| Crystal | Space group | Case | Theory | Remark | Highest optical phonon frequency at Γ [cm⁻¹] | experimental value |
|---|---|---|---|---|---|---|
| Na6CdBr8 | Fm-3m | - | PET-OMAD-S (machine-learned potential) | without LO-TO splitting | 199 | - |
| trigonal Sn3Ni7Pd2 | P3m1 | - | PET-OMat-S (machine-learned potential) | without LO-TO splitting | 236 | - |
| tetragonal SrC2 | - | - | PBEsol | without LO-TO splitting | 1861 | highest zone-centre phonon = 1850 cm⁻¹ (powder) |
| rock-salt HfC | Fm-3m | (001) plane strained biaxially by -2% | PBEsol | without LO-TO splitting | 506 | - |
| CdTe | - | (111) plane strained biaxially by -1% | CHGNet 0.3.0+D3(BJ) (machine-learned potential) | without LO-TO splitting | 118 | unstrained CdTe (F-43m): highest zone-centre phonon = 141 cm⁻¹ (Raman scattering) |
| rhombohedral AlGaNP | R3m | pressurized to 10 GPa | PET-MAD-S 1.6 (machine-learned potential) | without LO-TO splitting | 741 | - |
| trigonal Al2Ni | P-3m1 | - | SevenNet-0 (machine-learned potential) | without LO-TO splitting | 393 | - |
| cubic KBr | Pm-3m | fixed TlBr cell | MACE-MPA-0 (machine-learned potential) | without LO-TO splitting | 71 | KBr (Fm-3m): highest zone-centre phonon = 115 cm⁻¹ (film, far-infrared transmission) |
| monoclinic TaSbO5 | P2/m | - | SevenNet-l3i5+D3(BJ) (machine-learned potential) | without LO-TO splitting | 942 | - |
| rhombohedral Nb2TaCrN4 | R-3m | - | MACE-MPA-0 (machine-learned potential) | without LO-TO splitting | 501 | - |
| monoclinic CrW2Ta2Hf | C2/m | - | PBEsol | without LO-TO splitting | 354 | - |
| orthorhombic ZnNi2Ti | Pmmm | - | PET-OMat-S (machine-learned potential) | without LO-TO splitting | 290 | - |